A neutral vacant Al site (VAl) (site 1 of 2) in GaAlAs2 in R3m (32-site supercell, all Δμ = 0 relative to the elemental phases) was studied in PET-OMat-S (machine-learned potential), where its E_form equals 3.52 eV.
Within WC, the (010) facet of HfWO4 in Cmmm (thickness t = 3.5 Å) is found to have a density of states within about 0.2 eV of the Fermi energy of 0.476 states/eV per atom.
Within LDA, a two-dimensional structure of r-BN in R3m (1 monolayer) is found to have a cleavage energy of 0.16 J/m^2.
Within PBEsol, In replacing Zn (InZn) (site 1 of 3) in CdZn3S2Se2 in P3m1 (16.7% In-doped) (remark: doubtful) is found to have a total spin moment per cell of 0.461 μB and a maximum local spin moment of 0.099 μB.
The (001) facet of LiScTe4 in P2_1/c (thickness t = 13.9 Å) was studied in PBE, where its EA equals 4.29 eV.
The (010) facet of PdNiSi2 in Pmmn (thickness t = 4.9 Å) was studied in PET-OMat-S (machine-learned potential), where its surface energy per unit area equals 1.25 J/m^2.
Within PBE, the (10-10) facet of Na3As-type Li3P (thickness t = 3.6 Å) (remark: doubtful: it includes the strain energy of another functional's geometry) is found to have a surface energy per unit area of 0.90 J/m^2.
Within PBE, Ga2Al2P3As in Cm is found to have an ε(0) of 12.1.
Within PBEsol, a neutral vacant N site (VN) (site 3 of 4) in Ge3N4 in P31c (28-atom supercell, Ge-rich conditions) (remark: doubtful) is found to have an E_form of 2.45 eV.
Y2HfSiO7 in Cm was studied in PBEsol, where its ΔE_f equals -3.43 eV per atom.
Within PBE, the (10-10) surface of TiSiC2 in P63mc (8.4 Å film) (remark: doubtful: it includes the strain energy of another functional's geometry) is found to have a surface energy per unit area of 1.86 J/m^2.
In experiments on WO3 (P21/c), the formation enthalpy is -842.9 kJ/mol. Within LDA, tetragonal WO3 in P4/nmm (remark: doubtful: it includes the strain energy of another functional's geometry) is found to have a ΔE_f of -2.48 eV per atom.
As measured, NiS (P63/mmc) has a formation enthalpy of -92.8 kJ/mol (NiAs type, 298 K). α-NiS in P63/mmc was studied in SevenNet-0 (machine-learned potential), where its ΔE_f equals -0.27 eV per atom.
A neutral vacant W site (VW) in TiWAs2 in Imm2 (+1% biaxial strain in the (010) plane ({100} in the parent tetragonal cell), 36-atom supercell, referenced to the pure elements) was studied in PBEsol, where its E_form equals 1.46 eV.
Within SevenNet-l3i5+D3(BJ) (machine-learned potential), Sn replacing In (SnIn) in InS in P6_3/mmc (1 of 16 replaced) is found to have an energy of substitution of 0.22 eV.
A sheet of beta-GaS in P63/mmc (3 layers) was studied in LDA (remark: doubtful), where its m_e* equals 0.19 m_e.